Simulation summary

rutile MgF$_2$ in P4$_2$/mnm, No. 136, (110) biaxial strain, ε = +3%
functional: TM
theoretical band gap: 6.69 eV
experiment: unstrained MgF2 (P42/mnm): band gap 12.4 eV (reflectance)